Benchmark for SrTa4O11 (P6322)

### Volume
| source | value | notes |
|---|---|---|
| DFT-r2SCAN | 13.12 Å³/atom | calculated |
| MACE-MPA-0 (machine-learned potential) | 13.46 Å³/atom | calculated |
| DFT-PBEsol | 13.04 Å³/atom | calculated |
| PET-OMat-S (machine-learned potential) | 13.46 Å³/atom | calculated |
| r²SCAN+rVV10 | 13.02 Å³/atom | calculated |
| DFT-HSE06 | 13.05 Å³/atom | calculated |
| experiment | 13.05 Å³/atom | 295 K, diffraction |

### Lattice constant c
| source | value | notes |
|---|---|---|
| DFT-PBEsol | 12.36 Å | calculated |
| DFT-r2SCAN | 12.36 Å | calculated |
| DFT-HSE06 | 12.33 Å | calculated |
| experiment | 12.332 Å | 295 K, diffraction |

### Lattice constant a
| source | value | notes |
|---|---|---|
| DFT-r2SCAN | 6.263 Å | calculated |
| DFT-HSE06 | 6.254 Å | calculated |
| DFT-PBEsol | 6.241 Å | calculated |
| experiment | 6.254 Å | 295 K, diffraction |